Calculated properties

Compound & Symmetry & System & Theory & Remark & Result & experimental value \\
\hline
trigonal Zn$_{3}$S$_{2}$Te & P3m1 & +1% equibiaxial strain in (0001) & Stillinger-Weber (force field) & - & volume 23.1 Å^3/atom & - \\
orthorhombic Sn$_{2}$Pd$_{2}$CuAg$_{3}$ & Amm2 & - & PET-OMat-S (machine-learned potential) & - & formation energy from the elements -0.16 eV per atom & - \\
ordered InGa$_{0.5}$Al$_{0.5}$O$_{3}$ & #8 & -3% uniaxial strain along [010] & DFT (LDA) & - & m$_{e}$* 0.22 m_e & - \\
rhombohedral Cr$_{2}$BiInO$_{6}$ & R3 & - & PET-OMat-S (machine-learned potential) & - & bulk elastic modulus 152 GPa & - \\
hcp rhenium & P6$_{3}$/mmc & -0.8% uniaxial deformation along [1$\bar{1}$00] & PET-OMat-S (machine-learned potential) & - & strain-induced change in total energy 1.099 meV per atom; σ (uniaxial, tension positive) -2.978 GPa & - \\
Mo4SSe5Te2 & Pm & - & PBE+D3(BJ) & - & volume 20.4 Å^3/atom & - \\
trigonal HfVSSe$_{3}$ & P3m1 & - & PBE+D3(BJ) & - & formation energy from the elements -1.06 eV per atom & - \\
tetragonal BaTiO3 & P4mm & +3% biaxial strain in the (100) plane & SevenNet-0 (machine-learned potential) & without LO-TO splitting & top zone-centre optical mode 648 1/cm & unstrained BaTiO3 (P4mm): highest zone-centre phonon = 515 cm⁻¹ (single crystal, Raman) \\
BiInPBr & - & sheet, biaxially strained in plane by +1% & DFT-PBEsol & without LO-TO splitting & top zone-centre optical mode 248 1/cm & - \\
monoclinic La$_{3}$Cs$_{3}$Si$_{2}$I$_{4}$ & Cc & - & PET-OMat-S+D3(BJ) (machine-learned potential) & - & formation energy from the elements -0.99 eV per atom & - \\
orthorhombic WNbO$_{5}$ & Amm2 & -2.4% equibiaxial strain in (001) & DFT (LDA) & - & D(E) averaged from about 0.2 eV below to about 0.2 eV above E$_{F}$ 0.422 states/eV per atom & - \\
monoclinic CrMoO$_{5}$S & Pm & -0.5% equibiaxial strain in (001) & HSEsol & - & calculated bandgap 2.15 eV & - \\